Cl6MgSbTl (No. 149)
functional: HSE
remark: without LO-TO splitting
top zone-centre optical mode: 278 1/cm

Au2CuFrSe2 (No. 12), ε_[010] = -1%, uniaxial
functional: r²SCAN
remark: without LO-TO splitting
top zone-centre optical mode: 300 1/cm

AlB4N5 (No. 160), pressurized to 20 GPa
functional: GGA-PBEsol
remark: without LO-TO splitting
top zone-centre optical mode: 1306 1/cm

S4Te2Zr3 (No. 156), biaxially strained by -3% in the (0001) plane, cell otherwise fixed
functional: rVV10
remark: without LO-TO splitting
top zone-centre optical mode: 334 1/cm

hexagonal lithium peroxide (No. 194), +3% shear deformation between [0001] and [11-20]
functional: r²SCAN
remark: without LO-TO splitting
top zone-centre optical mode: 837 1/cm
observed: unstrained LiO (P63/mmc): highest zone-centre phonon 790 cm⁻¹ (powder, Raman)

AsCaClMg (No. 166)
functional: PET-OMAD-S+D3(BJ) (machine-learned potential)
remark: doubtful: it relaxed to a cell whose proportions differ from the given one's by over 8%; without LO-TO splitting
top zone-centre optical mode: 295 1/cm

Ti2Si (I4/mcm)
functional: SevenNet-l3i5 (machine-learned potential)
remark: without LO-TO splitting
top zone-centre optical mode: 430 1/cm

LiOsPbV (No. 216)
functional: vdW-DF-cx
remark: without LO-TO splitting
top zone-centre optical mode: 400 1/cm

BaHf3Se8Sr (No. 8)
functional: MACE-MPA-0 (machine-learned potential)
remark: without LO-TO splitting
top zone-centre optical mode: 197 1/cm

BaIn3Li (No. 119), using the BaZnIn3 cell parameters
functional: GGA-PBEsol
remark: without LO-TO splitting
top zone-centre optical mode: 292 1/cm

BaCl4 (No. 2)
functional: r2SCAN+D3(BJ)-ATM
remark: without LO-TO splitting
top zone-centre optical mode: 406 1/cm

CuGeTi2 (No. 123), biaxially strained by +1% in the (001) plane, cell otherwise fixed
functional: optPBE-vdW
remark: doubtful: differences from other cells or methods may come from unequal k-meshes, smearings or other settings; without LO-TO splitting
top zone-centre optical mode: 296 1/cm

Br2Cs (No. 12)
functional: PET-OMat-S (machine-learned potential)
remark: without LO-TO splitting
top zone-centre optical mode: 215 1/cm

Cs6SSeTe2 (No. 143)
functional: PET-MAD-S 1.6 (machine-learned potential)
remark: without LO-TO splitting
top zone-centre optical mode: 378 1/cm

AgTlI2 (I4/mcm), at 4 GPa
functional: r²SCAN
remark: without LO-TO splitting
top zone-centre optical mode: 147 1/cm

Sc2Te4Zr (No. 65)
functional: PET-OMat-S (machine-learned potential)
remark: without LO-TO splitting
top zone-centre optical mode: 224 1/cm

CaO8SnSrTi2 (No. 8)
functional: GGA-PBEsol
remark: without LO-TO splitting
top zone-centre optical mode: 669 1/cm

AlAs3Ga3P (No. 156)
functional: GFN1-xTB (tight binding)
remark: without LO-TO splitting
top zone-centre optical mode: 340 1/cm

hexagonal-diamond germanium
functional: GGA-PBEsol
remark: without LO-TO splitting
top zone-centre optical mode: 288 1/cm
observed: highest zone-centre phonon 299 cm⁻¹ (4-layer polytype, powder, Raman)

GdNi4In (F-43m)
functional: GGA-PBEsol
remark: without LO-TO splitting
top zone-centre optical mode: 299 1/cm

HfGeO4 (I41/amd)
functional: PET-OMat-S (machine-learned potential)
remark: without LO-TO splitting
top zone-centre optical mode: 871 1/cm

LaRh2GeP (I4mm)
functional: PET-OMAD-S (machine-learned potential)
remark: without LO-TO splitting
top zone-centre optical mode: 301 1/cm

AgGa2Zr (No. 123)
functional: HSE
remark: without LO-TO splitting
top zone-centre optical mode: 220 1/cm

Bi2O6SrZr (No. 146), pressurized to 4 GPa
functional: r²SCAN
remark: without LO-TO splitting
top zone-centre optical mode: 634 1/cm